crystal & symmetry & system & observed & functional & remark & result \\
\hline
LiPdZn2 & Fm-3m & at 5 gigapascals & - & r2SCAN meta-GGA & - & density of states N(E) averaged over approximately EF ± 0.2 eV 0.287 states/eV per atom; mean carrier speed at the Fermi energy 11.21 10⁵ m/s; Hill shear modulus 31.29 GPa; Young's modulus (Voigt–Reuss–Hill average) 86.59 GPa; single-crystal elastic constant C11 131.6 GPa; single-crystal elastic constant C12 120.3 GPa \\
Ti2CO2 & I4/mmm & - & - & r2SCAN+rVV10 & - & density of states N(E) averaged over approximately EF ± 0.2 eV 0.087 states/eV per atom \\
CsCl-type NiAl & - & - & - & WC+SOC & - & density of states N(E) averaged over approximately EF ± 0.2 eV 0.403 states/eV per atom \\
CuZr & Cmcm & +1.5% equibiaxial strain in (100) & - & MS2 & - & density of states N(E) averaged over approximately EF ± 0.2 eV 0.954 states/eV per atom; mean carrier speed at the Fermi energy 2.422 10⁵ m/s \\
RbC8 & P6/mmm & -2% biaxial strain in the (0001) plane & - & PBE+D3 & - & density of states N(E) averaged over approximately EF ± 0.2 eV 0.228 states/eV per atom; mean in-plane stress σ∥ (positive = tensile) -13.99 GPa \\
HfTi2IrSi4 & Pm & +2.4% biaxial strain in the (001) plane, other dimensions held & - & r2SCAN meta-GGA & - & density of states N(E) averaged over approximately EF ± 0.2 eV 0.475 states/eV per atom; mean in-plane stress σ∥ (positive = tensile) 8.521 GPa \\
Mg2YPO2 & I4/mmm & on the lattice of Mg2ScPO2 & - & DFT-LDA & - & density of states N(E) averaged over approximately EF ± 0.2 eV 0.020 states/eV per atom \\
Hf2Zr2C3P & R-3m & - & - & optB88-vdW & - & density of states N(E) averaged over approximately EF ± 0.2 eV 0.164 states/eV per atom \\
Sn3SSe5 & P3m1 & on the lattice of Pt3SSe5 & - & PBE+D3(BJ) & - & density of states N(E) averaged over approximately EF ± 0.2 eV 0.253 states/eV per atom \\
W2Se & P4/nmm & in the Ta2Se lattice & - & DFT-LDA & - & density of states N(E) averaged over approximately EF ± 0.2 eV 0.852 states/eV per atom \\
Fe2PtPd & Cmmm & at 2 GPa & - & DFT (PBEsol) & - & density of states N(E) averaged over approximately EF ± 0.2 eV 0.635 states/eV per atom; mean carrier speed at the Fermi energy 4.435 10⁵ m/s; spin polarization near EF -43.52 %; maximum local spin moment 2.828 Bohr magnetons \\
Sr2CrGeO6 & Fm-3m & on the lattice of Sr2CrSnO6 & - & r2SCAN+rVV10 & - & density of states N(E) averaged over approximately EF ± 0.2 eV 0.412 states/eV per atom; spin polarization near EF 98.31 %; maximum local spin moment 2.258 Bohr magnetons \\
La2Co2AlAs & P4mm & - & - & DFT (PBE) & - & density of states N(E) averaged over approximately EF ± 0.2 eV 0.651 states/eV per atom; spin polarization near EF 24.46 %; maximum local spin moment 0.561 Bohr magnetons \\
WMoRu5Ir & Amm2 & - & - & MS2 & - & density of states N(E) averaged over approximately EF ± 0.2 eV 0.783 states/eV per atom \\
Cu2ZnSiO4 & P-3m1 & - & - & optB88-vdW & - & density of states N(E) averaged over approximately EF ± 0.2 eV 0.363 states/eV per atom \\
GeTiSe4 & Cmmm & - & - & BLYP & - & density of states N(E) averaged over approximately EF ± 0.2 eV 0.626 states/eV per atom \\
NiPt & P-3m1 & - & Ni0.5Pt0.5 (alloy, Fm-3m): ordered moment = 0.28 μB (for Ni, magnetic diffuse neutron scattering) & DFT (PBEsol) & - & density of states N(E) averaged over approximately EF ± 0.2 eV 1.889 states/eV per atom; mean carrier speed at the Fermi energy 2.352 10⁵ m/s; spin polarization near EF -71.76 %; maximum local spin moment 0.796 Bohr magnetons; direction-averaged Drude plasma frequency 6.424 eV; intraband plasma energy for polarisation parallel to the basal plane 6.733 eV \\
VMnAg5 & Cm & +1.12% [010]/[001] shear strain & - & DFT (PBEsol) & not the ground state & density of states N(E) averaged over approximately EF ± 0.2 eV 0.786 states/eV per atom; spin polarization near EF 48.61 %; maximum local spin moment 3.921 Bohr magnetons; elastic strain energy 0.465 meV atom⁻¹; shear stress τ 0.829 GPa \\
CoCu & P-6m2 & - & - & rSCAN & - & density of states N(E) averaged over approximately EF ± 0.2 eV 0.525 states/eV per atom; mean carrier speed at the Fermi energy 5.275 10⁵ m/s; spin polarization near EF -45.05 %; maximum local spin moment 1.938 Bohr magnetons \\
PbSnO2S & P4/mmm & - & - & r2SCAN meta-GGA & doubtful & density of states N(E) averaged over approximately EF ± 0.2 eV 0.026 states/eV per atom \\
Fe3In2 & R-3m & +0.5% equibiaxial strain in (0001) & - & DFT (PBEsol) & - & density of states N(E) averaged over approximately EF ± 0.2 eV 0.861 states/eV per atom; spin polarization near EF -48.77 %; maximum local spin moment 2.044 Bohr magnetons; elastic strain energy 0.579 meV atom⁻¹; mean in-plane stress σ∥ (positive = tensile) 1.296 GPa \\
NaPdCdGa2 & P4/nmm & in the SrPdCdGa2 lattice & - & rSCAN & doubtful: the k-mesh, or the interpolation on it, may be too coarse & density of states N(E) averaged over approximately EF ± 0.2 eV 0.394 states/eV per atom \\
Pt3CoGeSi3 & Pm & in the Pt3PdGeSi3 lattice & - & WC & - & density of states N(E) averaged over approximately EF ± 0.2 eV 0.316 states/eV per atom \\
Sb3Ga2P3As2 & R3m & - & - & r2SCAN meta-GGA & - & density of states N(E) averaged over approximately EF ± 0.2 eV 0.214 states/eV per atom \\
PdNiGeSi & Pmn2_1 & +4.5% equibiaxial strain in (001) & - & DFT (PBE) & - & density of states N(E) averaged over approximately EF ± 0.2 eV 0.296 states/eV per atom; elastic strain energy 32.69 meV atom⁻¹; mean in-plane stress σ∥ (positive = tensile) 6.963 GPa \\
LiHgB2C2 & P-3m1 & at 6 GPa & - & r2SCAN+D3(BJ)-ATM & - & density of states N(E) averaged over approximately EF ± 0.2 eV 0.221 states/eV per atom \\
SnSiGe2 & R3m & +2% equibiaxial strain in (10-10) & - & r2SCAN meta-GGA & - & density of states N(E) averaged over approximately EF ± 0.2 eV 0.034 states/eV per atom \\
PdNiSi4 & R-3m & - & - & optB86b-vdW & - & density of states N(E) averaged over approximately EF ± 0.2 eV 0.336 states/eV per atom \\
LaAs & P6_3/mmc & initial structure: NiAs type & - & PBEsol+SOC & doubtful & density of states N(E) averaged over approximately EF ± 0.2 eV 0.144 states/eV per atom \\
Hf2TaNbC4 & C2/m & +1.5% biaxial strain in the (001) plane & - & r2SCAN meta-GGA & - & density of states N(E) averaged over approximately EF ± 0.2 eV 0.293 states/eV per atom; elastic strain energy 10.36 meV atom⁻¹; mean in-plane stress σ∥ (positive = tensile) 9.211 GPa \\
Ni2InSb & Pmma & - & - & r2SCAN+rVV10 & - & density of states N(E) averaged over approximately EF ± 0.2 eV 0.431 states/eV per atom \\
Hf3Zr3C2N2 & Pm & +1.6% biaxial strain in the (010) plane & - & DFT-LDA & - & density of states N(E) averaged over approximately EF ± 0.2 eV 0.612 states/eV per atom; elastic strain energy 9.259 meV atom⁻¹; mean in-plane stress σ∥ (positive = tensile) 6.474 GPa \\